With r2SCAN, we obtain for orthorhombic LiNb2O5 (Pnma, No. 62) a V/N of 13.4 Å3/atom.
Calculations on Sb2Sr2MgFe2O8 (I4/mmm) with optB88-vdW yield a magnetization M of 0.37 μ_B/atom.
Calculations on Ti2SiGe3 (C2) (+1% uniaxial strain along [001]) with PBEsol yield a density of states within about 0.2 eV of the Fermi energy of 0.373 states/eV per atom.
Calculations on rhombohedral Cd5S2SeTe2 (R3m, No. 160) with PET-MAD-S 1.6 (machine-learned potential) (remark: without LO-TO splitting) yield a maximum zone-center phonon frequency (no LO-TO splitting) of 280 cm⁻¹.
Calculations on trigonal CaZn2P2 (P-3m1, No. 164) (ε_[0001] = -2%, uniaxial) with HSE06@PBE yield a calculated direct band gap of 1.703 eV.
Calculations on 1T'-TaTe2 (C2/m, No. 12) with LDA yield a density of states within about 0.2 eV of the Fermi energy of 0.393 states/eV per atom.
Calculations on monoclinic IrCoNi2Si4 (Pm, No. 6) (keeping the IrPtNi2Si4 lattice) with BLYP yield a density of states within about 0.2 eV of the Fermi energy of 0.391 states/eV per atom.
Calculations on Hg2AuBi (F-43m) with PET-MAD-S 1.6 (machine-learned potential) yield a V/N of 24.0 Å3/atom.
Calculations on tetragonal MnPt6Ni5 (P4/mmm, No. 123) (+1% equibiaxial strain in (001)) with PET-OMat-S (machine-learned potential) yield a V/N of 13.4 Å3/atom.
Calculations on rock-salt VO (Fm-3m) with PBEsol yield a V/N of 8.8 Å3/atom. As measured, it has a volume of 8.74 Å³/atom (diffraction).
With PBEsol, we obtain for a sheet of GeSb2STe3 (+1.6% uniaxial strain along a shortest lattice vector, other dimensions held) a strain energy of 1.367 meV atom⁻¹ and a 2D uniaxial stress σ (positive in tension) of 1.528 N/m.
With PET-MAD-S 1.6+D3(BJ) (machine-learned potential), we obtain for 2H beta-GaSe (+2.4% equibiaxial strain in (0001)) a lowest zone-centre optic mode frequency (negative when imaginary) of 19.30 cm⁻¹.
With PBEsol, we obtain for MnSb (P63/mmc) (started as wurtzite) a magnetization M of 1.87 μ_B/atom. In the lab, it shows a saturation moment per atom of 1.75 μB.
With PBE, we obtain for tetragonal Zn2SeTe (P-4m2, No. 115) a V/N of 26.8 Å3/atom.
Calculations on tetragonal YTaO4 (P-4m2, No. 115) with SevenNet-0 (machine-learned potential) yield a lowest zone-centre optic mode frequency (negative when imaginary) of -133.0 cm⁻¹.
With SevenNet-0 (machine-learned potential), we obtain for rhombohedral BiAl3O6 (R3, No. 146) a bulk elastic modulus of 159 GPa.
Calculations on beta-Mn2V2O7 (C2/m) with PBE+U yield a magnetization M of 0.91 μ_B/atom.
Calculations on NiVTe4 (P21/m) (-2.4% uniaxial strain along [010]) with PBE yield a density of states within about 0.4 eV of the Fermi energy of 0.548 states/eV per atom.
With LDA, we obtain for a sheet of WS2 a CBM depth below vacuum of 3.96 eV.
Calculations on tetragonal In2PAs (P-4m2, No. 115) with PBE yield a lowest zone-centre optic mode frequency (negative when imaginary) of 57.59 cm⁻¹.
With PET-OMat-S (machine-learned potential), we obtain for orthorhombic Ni3Fe (Pmmn, No. 59) a ΔE (vs. P2/m phase) of -28.62 meV atom⁻¹.
Calculations on tetragonal Pb2NbTiO6 (P4mm, No. 99) with LDA (remark: doubtful) yield a density of states within about 0.2 eV of the Fermi energy of 0.256 states/eV per atom.
Calculations on trigonal Ag2Cu7Sn2In (P3m1, No. 156) with PBE yield a density of 8.961 g cm⁻³, an average nearest-neighbor distance of 2.668 Å, a unit cell dimension a of 4.448 Å, a c-axis lattice parameter of 10.95 Å and an average distance from the In site to its 14 nearest neighbors of 2.887 Å.
With rev-vdW-DF2, we obtain for tetragonal Cd2TeS (P4/mmm, No. 123) an average vF of 4.964 10⁵ m/s, a polycrystalline shear modulus in the Voigt-Reuss-Hill approximation of 27.75 GPa, a VRH-averaged elastic modulus E of 71.98 GPa, a C11 of 93.24 GPa, a C12 of 50.16 GPa and a C13 of 33.72 GPa.